Simulation summary

We ran r²SCAN+rVV10 on K2(BF4)F2 (space group Cm) and found that its bulk modulus B0 is 26 GPa.
When lanthanum yttrium copper oxide (La15YCu16O48) (space group Cm) is calculated with r²SCAN+U, the bulk modulus B0 is 161 GPa.
When BiGa7Si8O28 (space group P1) is calculated with DFT-r2SCAN, the bulk modulus B0 is 118 GPa.
When intermetallic HfMn3 (space group P3m1) is calculated with DFT-PBEsol, the bulk modulus B0 is 215 GPa.
When intermetallic ZrNbNi6 (space group P-6m2) is calculated with DFT-PBEsol, the bulk modulus B0 is 215 GPa.
When iron niobium selenide (FeNbSe3) (space group P21/m) is calculated with r²SCAN+rVV10, the bulk modulus B0 is 33 GPa.
When CaLaGaMoO6 (space group Pc) is calculated with r²SCAN+U, the bulk modulus B0 is 184 GPa.
When intermetallic La2Ni9Al (space group Cmmm) is calculated with DFT-r2SCAN, the bulk modulus B0 is 141 GPa. Measurements on La2Ni9Al (alloy, P6/mmm) find a bulk modulus of 131.2 GPa (0 K, resonant ultrasound).
When Tb4Rh7Sb6 (space group Im-3m) is calculated with r²SCAN+rVV10, the bulk modulus B0 is 138 GPa.
We ran DFT-r2SCAN on potassium cadmium arsenide (K4CdAs2) (space group R-3m) and found that its bulk modulus B0 is 16 GPa.
We ran r²SCAN+U on NaSr9Fe5Mo5O30 (space group I-4) and found that its bulk modulus B0 is 142 GPa.
We ran DFT-r2SCAN on barium tantalum oxide (BaTa2O6) (space group Pbam) and found that its bulk modulus B0 is 137 GPa.
We ran DFT-r2SCAN on sodium copper oxide (NaCuO) (space group I4/mmm) and found that its bulk modulus B0 is 52 GPa.
We ran DFT-r2SCAN on cadmium zinc oxide (CdZn2O3) (space group Cc) and found that its bulk modulus B0 is 133 GPa.
When Au5Cd8 (space group I-43m) is calculated with DFT-r2SCAN, the bulk modulus B0 is 95 GPa.
When blue gold (AuIn2) is calculated with r²SCAN+rVV10, the bulk modulus B0 is 76 GPa.
When tantalum molybdenum oxide (TaMoO4) (space group Cmmm) is calculated with r²SCAN+U, the bulk modulus B0 is 228 GPa.
When yttrium silicide (Y4Si3) (space group I-43d) is calculated with DFT (LDA), the bulk modulus B0 is 80 GPa.
When molybdenum carbide (Mo3C2) (space group R-3c) is calculated with DFT-PBEsol, the bulk modulus B0 is 320 GPa.
We ran DFT-r2SCAN on samarium rhodium hydride (SmRhH3) (space group Cmcm) and found that its bulk modulus B0 is 108 GPa.
We ran DFT-r2SCAN on columbite-type MgV2O6 and found that its bulk modulus B0 is 149 GPa.
We ran DFT-r2SCAN on CaGe(BO3)2 (space group R-3) and found that its bulk modulus B0 is 143 GPa.
We ran r²SCAN+rVV10 on Zr10In3Sb3 (space group P-62m) and found that its bulk modulus B0 is 113 GPa.
When cubic double perovskite Ba2ZnReO6 is calculated with DFT-r2SCAN, the bulk modulus B0 is 143 GPa.